| crystal | symmetry | case | experiment | method | remark | result |
|---|---|---|---|---|---|---|
| K3AuC4N4 | R3c | - | - | r2SCAN meta-GGA | - | heat of formation -0.26 eV atom⁻¹ |
| cooperite (PtS) | - | biaxially strained by -3% in the (100) plane | - | PBEsol on HSE06 bands with spin–orbit coupling | - | orientation-averaged electron mobility at 300 K 364.8 cm² V⁻¹ s⁻¹; average electron mobility in the strained plane at 300 K 392.5 cm² V⁻¹ s⁻¹; out-of-plane electron mobility at 300 K under in-plane strain 309.4 cm² V⁻¹ s⁻¹ |
| rhombohedral H4SnNCl3 | R3 | - | - | HSE06 hybrid DFT | without LO-TO splitting | highest Γ-point phonon frequency 3477 cm⁻¹ |
| trigonal Mg2HgZn5Se8 | P3m1 | - | - | HSE06 hybrid DFT | without LO-TO splitting | highest Γ-point phonon frequency 334 cm⁻¹ |
| cubic Nb3Ir | Pm-3n | biaxially strained by -0.5% in the (001) plane | - | r2SCAN+SOC | - | density of states within about 0.2 eV of the Fermi energy 0.576 states/eV per atom; strain energy 1.397 meV atom⁻¹; direction-averaged in-plane stress σip (positive for tension) -2.586 GPa |
| rhombohedral In2Ga5P3Bi4 | R3m | - | - | DFT (PBEsol) | - | theoretical band gap 0.00 eV |
| trigonal Cd5SnS4Se2 | P-3m1 | - | - | PET-OMAD-S (machine-learned potential) | - | K0 71 GPa |
| TaCu2Zn3 | P4/mmm | - | - | vdW-DF2 | - | lowest ω_opt(Γ) (< 0 if imaginary) 72.40 cm⁻¹ |
| LuAs2P | Pm | on the lattice of LaAs2P | - | WC | - | density of states within about 0.2 eV of the Fermi energy 0.098 states/eV per atom |
| CdTe | - | +3.38% [001]/[110] shear strain | unstrained CdTe (zinc blende, F-43m): band gap = 1.5 eV | HSE06 hybrid DFT | - | theoretical band gap 1.42 eV |
| monoclinic Zr2TiS3H3I3 | Cm | - | - | optPBE-vdW | - | V/N 19.7 Å³ per atom |
| tetragonal AgIn2AsTe2 | I-4m2 | - | - | PET-MAD-S 1.6 (machine-learned potential) | - | GH 15.80 GPa; VRH-averaged elastic modulus E 42.49 GPa; elastic stiffness c11 70.84 GPa; elastic stiffness c12 24.91 GPa; elastic stiffness c13 39.00 GPa; elastic stiffness c33 62.66 GPa |
| hexagonal Ti4Al3 | P6/mmm | +1.5% [1-100]/[0001] shear strain | - | DFT (PBEsol) | - | lowest ω_opt(Γ) (< 0 if imaginary) 161.7 cm⁻¹ |
| cubic Zn3Ge | Pm-3m | - | - | HSE06 hybrid DFT | - | density of states within about 0.2 eV of the Fermi energy 0.342 states/eV per atom |
| trigonal ZnSbAs | P3m1 | - | - | rev-vdW-DF2 | - | V/N 22.7 Å³ per atom |
| O3-NaCoO2 | R-3m | - | - | DFT (PBEsol) | - | V/N 9.3 Å³ per atom |
| trigonal MgAl2ZrO6 | P-3m1 | - | - | r2SCAN meta-GGA | - | density 4.171 g/cm^3; mean nearest-neighbor separation 1.896 Å; lattice parameter a 3.288 Å; c-axis lattice parameter 11.29 Å; average of the 6 shortest interatomic distances from the Mg site 2.172 Å |
| orthorhombic Hf3SiO8 | Immm | - | - | r2SCAN meta-GGA | without LO-TO splitting | highest Γ-point phonon frequency 849 cm⁻¹ |
| rhombohedral Sn3SSe5 | R3 | +2.4% [1-100]/[11-20] shear strain | - | rVV10 | without LO-TO splitting | highest Γ-point phonon frequency 261 cm⁻¹ |
| monoclinic MgV2O6 | C2/m | - | volume = 11.28 Å³/atom (diffraction) | MACE-MPA-0 (machine-learned potential) | - | V/N 14.3 Å³ per atom |
| tetragonal BaCuZnGa2 | I-4m2 | in the BaAuZnGa2 lattice | - | HSE06 hybrid DFT | - | density of states within about 0.2 eV of the Fermi energy 0.500 states/eV per atom |
| vacancy-ordered double perovskite Rb2SnBr6 | - | - | - | HSE06 hybrid DFT | - | theoretical Eg^dir 2.574 eV |
| Ag2PbGeCl6 | R3 | - | - | r2SCAN+rVV10 | - | average electron effective mass 0.91 m₀ |
| rhombohedral In7P6Sb | R3m | - | - | HSE06 hybrid DFT | - | theoretical band gap 0.00 eV |
| trigonal In5GaP5As | P3m1 | biaxially strained by -2% in the (11-20) plane | - | GFN1-xTB (tight binding) | - | strain energy 7.073 meV atom⁻¹; direction-averaged in-plane stress σip (positive for tension) -2.203 GPa |
| cubic Zr3MnO | Pm-3m | under uniaxial strain of -3% in the [110] direction | - | HSE06 hybrid DFT | - | lowest ω_opt(Γ) (< 0 if imaginary) 151.4 cm⁻¹ |
| B3NP2 | Imm2 | +3% uniaxial strain along [010], other dimensions held | - | DFT (PBEsol) | - | strain energy 12.84 meV atom⁻¹; axial stress under uniaxial loading (tensile positive) 14.09 GPa |
| VHf2NbC4 | Pmmm | - | - | PBEsol+DMFT | - | maximum dynamically screened moment of a d shell in the paramagnetic state 0.272 μ_B; largest unscreened (instantaneous) d-shell local moment 1.780 μ_B; quasiparticle mass renormalization 1.168 |
| monoclinic CoAs2 | - | +1% axial strain along [010] at fixed cross-section | unstrained CoAs2 (P21/c): band gap = 0.35 eV (thermal gap, approximate) | r2SCAN meta-GGA | - | theoretical band gap 0.24 eV |
| tetragonal AgCuGa2Se4 | I-4 | external pressure of 4 GPa | - | r2SCAN meta-GGA | - | lowest ω_opt(Γ) (< 0 if imaginary) 33.80 cm⁻¹ |
| tetragonal CsK2BiO4 | I-42m | external pressure of 5 GPa | - | r2SCAN+D3(BJ)-ATM+SOC | - | theoretical Eg^dir 2.448 eV |
| trigonal LaY2NC2 | P-3m1 | - | - | DFT (PBEsol) | - | lowest ω_opt(Γ) (< 0 if imaginary) 106.7 cm⁻¹ |